{"formula": "V", "sg": "Im-3m", "experimental value": "volume 13.82 Å³/atom (diffraction)", "xc": "r2SCAN", "volume per atom [Å^3/atom]": 13.3}
{"formula": "TiAgAl3", "sg": "P3m1", "xc": "EAM (force field)", "volume per atom [Å^3/atom]": 19.9}
{"formula": "NbCoSi", "sg": "F-43m", "xc": "PBEsol", "volume per atom [Å^3/atom]": 14.4}
{"formula": "Ti6Mo3WRh2", "sg": "I4mm", "xc": "PET-OMat-S (machine-learned potential)", "volume per atom [Å^3/atom]": 15.5}
{"formula": "ScHfTi2Sb2", "sg": "I4mm", "xc": "SevenNet-l3i5 (machine-learned potential)", "volume per atom [Å^3/atom]": 20.7}
{"formula": "Hg2ZnS3", "sg": "Cmc21", "xc": "PBEsol", "volume per atom [Å^3/atom]": 23.2}
{"formula": "Zn2GeO4", "sg": "R-3", "experimental value": "volume 13.41 Å³/atom (diffraction)", "xc": "r2SCAN", "volume per atom [Å^3/atom]": 13.3}
{"formula": "BaCu2Se2", "sg": "P-3m1", "experimental value": "BaCu2Se2 (Pnma): volume 21.78 Å³/atom (diffraction)", "xc": "HSE06", "volume per atom [Å^3/atom]": 23.1}
{"formula": "BaAgSi", "sg": "P213", "xc": "PET-MAD-S 1.6 (machine-learned potential)", "volume per atom [Å^3/atom]": 27.6}
{"formula": "Zr6AlCrO2", "sg": "Amm2", "xc": "PBEsol", "volume per atom [Å^3/atom]": 16.4}
{"formula": "Zr8Au", "sg": "I4/mmm", "xc": "PET-MAD-S 1.6 (machine-learned potential)", "remark": "doubtful: it relaxed to a cell whose proportions differ from the given one's by over 8%", "volume per atom [Å^3/atom]": 22.2}
{"formula": "Mg3CdS3Se", "sg": "Pmmm", "xc": "PBEsol", "volume per atom [Å^3/atom]": 18.7}
{"formula": "Pt2Cu13", "sg": "P-1", "xc": "PBEsol", "volume per atom [Å^3/atom]": 11.9}
{"formula": "YHOS", "sg": "P21/m", "xc": "SevenNet-l3i5 (machine-learned potential)", "volume per atom [Å^3/atom]": 15.9}
{"formula": "α-MoB", "experimental value": "volume 10.23 Å³/atom (diffraction)", "xc": "r2SCAN", "volume per atom [Å^3/atom]": 10.3}
{"formula": "Sc3AgZn8", "sg": "P3m1", "xc": "PET-OMat-S (machine-learned potential)", "volume per atom [Å^3/atom]": 16.7}